Calculated properties

[HSE06] Rb2CuAuCl2Br4 in I4/mmm: computed smallest direct gap = 0.862 eV, hole mass (harmonic mean over directions) = 0.283 m_e
[HSE06] Hg3SeTe2 in Imm2, #44, (010)-oriented surface, 6.8 Å slab: computed smallest direct gap = 1.421 eV
[HSE06+D3(BJ)] In2SSe2 in C2/m, #12, 2D sheet, 2-layer: computed smallest direct gap = 2.243 eV, hole mass (harmonic mean over directions) = 0.323 m_e
[BEEF-vdW] MgCd2HgTe4, (11-20) film, about 9 Å thick, with S for the outermost Te: computed smallest direct gap = 1.014 eV
[HSE06] Ti2La3N6, thin film exposing the (101) face, roughly 8 angstroms thick, using the ordered phase's crystallographic axes, outermost titanium atoms replaced by vanadium: computed smallest direct gap = 1.540 eV
[SCAN] Bi2Sb2STe5 in Cm, #8, 2D sheet, 1L: computed smallest direct gap = 1.048 eV
[HSE03] Rb2PbO3 in Pnma, (110) surface, 7.9 Å film: computed smallest direct gap = 2.962 eV
[r2SCAN] Cu2CaS2 in P-3m1, #164: computed smallest direct gap = 1.621 eV
[rVV10] Sn2TeS6 in P-31m, #162, 2D sheet, 4-layer: computed smallest direct gap = 0.985 eV
[HSE06+D3] GeSSe in Pmm2, #25: computed smallest direct gap = 1.144 eV
[HSE06] Ti3Te4 in C2/m, #12, (110)-oriented surface, 7.1 Å slab: computed smallest direct gap = 0.318 eV
[GW (G0W0@r²SCAN)] WSTe in Imm2, #44, 2D sheet, 2-layer: computed smallest direct gap = 1.814 eV
[PBEsol] Al3InP2Sb2 in R3m, #160, (11-20)-oriented surface, 10.5 Å slab: computed smallest direct gap = 0.966 eV
[HSE06@PBE] tetragonal TlS in I4/mcm, #140, (101)-oriented surface, 7.7 Å slab: computed smallest direct gap = 2.218 eV; vs measured: bulk TlS (α-NaFeO2 type, R-3m): optical gap 1.0 eV (normal conditions, approximate, optical absorption)
[HISS] In2Ba2O5 in C2/m, #12, (001)-oriented surface, 5.9 Å slab: computed smallest direct gap = 3.359 eV; vs measured: In2Ba2O5 (Ima2): optical gap 2.94 eV (at an unstated temperature, by diffuse reflectance spectroscopy, on a polycrystal)
[HISS] V2Mg2O7 in C2/m, #12, (110)-oriented surface, 15.1 Å slab: computed smallest direct gap = 5.207 eV
[N12] Ac2SiBr2 in P-3m1, #164, 2D sheet, 3-layer: computed smallest direct gap = 0.458 eV
[HSE03] AlGa2AsTe3 in Cm, #8, (010)-oriented surface, 10.2 Å slab: computed smallest direct gap = 1.228 eV
[HISS] BaKSb in F-43m, #216, (110)-oriented surface, 11.5 Å slab: computed smallest direct gap = 1.557 eV
[HSE06] Mg3Bi2, (0001) film, about 14 Å thick, with As for the outermost Bi: computed smallest direct gap = 0.765 eV
[r2SCAN] RbAgO2 in Cmcm: computed smallest direct gap = 1.828 eV
[HISS] ZrS2 in Fd-3m, #227, (001)-oriented surface, 7.7 Å slab: computed smallest direct gap = 1.847 eV
[HSE06] YbBr2 in Pnnm, (010) surface, 10.1 Å film (remark: 4f levels left out): computed smallest direct gap = 5.602 eV
[HSE06] RhAsTe in Pca21, (010) surface, 12.3 Å film: computed smallest direct gap = 0.985 eV